## orthorhombic samarium aluminate
hybrid DFT (HSE06) results
remark: 4f levels left out
theoretical band gap: 6.19 eV

## In2CdSiAs4 (I-42m, tetragonal)
hybrid DFT (HSE06) results
theoretical band gap: 0.98 eV

## CdAs4 (P41212, tetragonal)
hybrid DFT (HSE06) results
theoretical band gap: 0.93 eV

## ilmenite-type magnesium metagermanate
DD-RSH-CAM with spin-orbit coupling results
theoretical band gap: 7.67 eV
observed: MgGeO3 (Pbca): optical gap 5.68 eV (polycrystal, 295 K, diffuse reflectance)

## SrMg5P4 (P-3m1)
hybrid DFT (HSE06) results
theoretical band gap: 1.90 eV

## Y3Ni6Al2 (Im-3m)
DFT (r2SCAN) results
theoretical band gap: 0.00 eV

## MoBe35Se36 (Cm, monoclinic)
hybrid DFT (HSE06) results
theoretical band gap: 1.55 eV

## CrYB4 (Pbam, orthorhombic)
r2SCAN+rVV10 results
theoretical band gap: 0.00 eV
observed: band gap 0.2 eV (orthorhombic CrYB4 type, 300 K, X-ray absorption and emission spectroscopy)

## CuSb2As (P4mm, tetragonal)
DFT (r2SCAN) results
theoretical band gap: 0.00 eV

## IrCrSb4C6O6F26 (P1, triclinic)
hybrid DFT (HSE06) results
theoretical band gap: 4.33 eV

## CaFe2O4-type strontium indate
DD-r2SCANH with spin-orbit coupling results
theoretical band gap: 4.49 eV
observed: band gap 3.6 eV (tunnel structure)

## AlScCO (P63mc, hexagonal)
DD-r2SCANH results
theoretical band gap: 2.39 eV

## Cs2AgAl3F12 (R-3m)
r2SCAN+rVV10 results
theoretical band gap: 4.23 eV

## Mg3Li2Si2 (P2/m, monoclinic)
hybrid DFT (HSE06) results
theoretical band gap: 0.44 eV

## In2SrTe2Se2 (Cccm, orthorhombic)
r2SCAN+rVV10 results
theoretical band gap: 1.73 eV

## Al47Sc16Ca (I4/mmm, tetragonal)
DFT (r2SCAN) results
theoretical band gap: 0.00 eV

## AgCs3Te2 (R-3c, rhombohedral)
DD-r2SCANH with spin-orbit coupling results
theoretical band gap: 3.48 eV

## GaK3Se3 (P21/c, monoclinic)
hybrid DFT (HSE06) results
theoretical band gap: 3.25 eV

## Cd15ZnSe16 (Im-3m)
B3LYP results
theoretical band gap: 0.39 eV

## AlCu2S3 (Cc, monoclinic)
hybrid DFT (HSE06) results
theoretical band gap: 0.00 eV

## kesterite ZnAg2GeS4 (I-4, tetragonal)
hybrid DFT (HSE06) results
theoretical band gap: 2.16 eV
observed: ZnAg2GeS4 (phase not stated): band gap 2.5 eV (powder)

## HfSc5N6 (C2/m, monoclinic)
DFT (r2SCAN) results
theoretical band gap: 0.00 eV

## Ba2H2S (P-3m1, trigonal)
hybrid DFT (HSE06) results
theoretical band gap: 3.05 eV

## 2H-molybdenum diselenide
hybrid DFT (HSE06) results
theoretical band gap: 1.40 eV
observed: band gap 1.08 eV (2H, 300 K, photocurrent spectroscopy)